Crystal & Symmetry & Case & Functional & Remark & Result & measured \\
\hline
Al₂CaSe₄ & I422 & - & PBEsol & - & shear modulus (Hill average) 21.30 GPa; Young's modulus (Hill average) 53.83 GPa; elastic constant C11 49.35 GPa; elastic constant C12 30.27 GPa; elastic constant C13 19.65 GPa & - \\
Al₂BiLaO₆ & R3 & +2% biaxial strain parallel to (0001) & r2SCAN & - & static dielectric constant 64.0 & - \\
CaMg2P2 & P-3m1 & -1.2% uniaxial strain along [0001] & PET-OMat-S (machine-learned potential) & - & lowest optical phonon at the zone centre (negative if imaginary) 161.0 cm⁻¹; mean lattice thermal conductivity at 300 K 6.839 W/(m K); lattice thermal conductivity across the c axis at 300 K 6.983 W/(m K); lattice thermal conductivity along the c axis at 300 K 6.550 W/(m K); mean lattice thermal conductivity at 300 K with a single isotope of each element 6.984 W/(m K) & - \\
Mg2Ge4S3Se3 & Cm & - & PBEsol & - & lattice constant a 19.90 Å; lattice constant b 3.851 Å; lattice constant c 6.679 Å; density 4.630 g/cm³; mean distance to the nearest neighbour 2.673 Å; β of the conventional cell 109.6 ° & - \\
WCuIrRh & F222 & - & HSE06 & - & density of states within about 0.4 eV of the Fermi level 0.332 states/eV per atom & - \\
CdSb₂ & I4₁22 & under biaxial strain of +1.5% in the (110) plane, other dimensions fixed & MACE-MPA-0 (machine-learned potential) & without LO-TO splitting & highest zone-center phonon 151 cm-1 & - \\
VHfF₆ & Fm3̄m & in the unit cell of HfNbF₆ & HSE06 & - & largest spin moment on one atom 2.726 μB & - \\
ordered Sc₀.₇₅Ga₀.₂₅N & Pmmm & - & PET-OMAD-S (machine-learned potential) & - & shear modulus (Hill average) 140.5 GPa; Young's modulus (Hill average) 341.7 GPa; Poisson's ratio (Hill average) 0.216; longitudinal speed of sound in a polycrystal 8.779 km/s; transverse speed of sound in a polycrystal 5.285 km/s; elastic Debye temperature 788.4 K & - \\
NaKO & Cmce & - & LDA & - & volume 18.2 Å³/atom & - \\
BaPBiO₆ & P312 & - & PBEsol & - & bulk modulus 100 GPa & - \\
Pt₃Nb & P4/mmm & - & HSE06 & - & lowest optical phonon at the zone centre (negative if imaginary) 80.85 cm⁻¹ & - \\
Sn₂HfSe₆ & C2/m & - & rVV10 & - & bulk modulus 34 GPa & - \\
MgZr2Ge & P4/mmm & - & r2SCAN & - & density 5.882 g/cm³; mean distance to the nearest neighbour 3.028 Å; lattice constant a 4.303 Å; lattice constant c 4.261 Å; mean distance from the Ge site to its 12 nearest neighbours 3.033 Å & - \\
strontium oxide (SrO) & P6₃/mmc & relaxed from P63/mmc & WC & - & formation energy -2.89 eV/atom & SrO (Fm-3m): formation enthalpy = -592 kJ/mol (298 K, Kubaschewski thermochemical tables) \\
Hg₂Cd₂Se₂STe & Pm & - & PBEsol+D3(BJ) & - & volume 28.0 Å³/atom & - \\
ZnGeS2 & P3m1 & - & r²SCAN+rVV10 & - & volume 20.3 Å³/atom & - \\
Al₂In₃P₂As₃ & R3m & -0.5% biaxial strain parallel to (0001) & HSE06 & - & lowest optical phonon at the zone centre (negative if imaginary) 38.30 cm⁻¹ & - \\
TiSi₄TaC₆ & P3m1 & +2.4% biaxial strain parallel to (101̄0) & r2SCAN & doubtful & resistivity at 300 K 183.4 μΩ cm & - \\
GeSiO4 & Cmmm & - & DD-PBE0 & - & calculated smallest direct gap 6.102 eV & - \\
Co₂Cr & Immm & - & PBEsol & - & formation energy 0.03 eV/atom & - \\
HfAgPO₅ & C2/c & - & HISS & - & electron effective mass 0.54 m_e & - \\
LiRbSeO₄ & F4̄3m & - & MACE-MPA-0+D3(BJ) (machine-learned potential) & - & lowest optical phonon at the zone centre (negative if imaginary) -130.4 cm⁻¹ & - \\
zinc-blende Si₀.₅Ge₀.₅ & - & +1% biaxial strain parallel to (110) & LDA & - & volume 21.4 Å³/atom & - \\
ScGaAg₂S₄ & I4̄ & - & r2SCAN & - & formation energy -0.96 eV/atom & - \\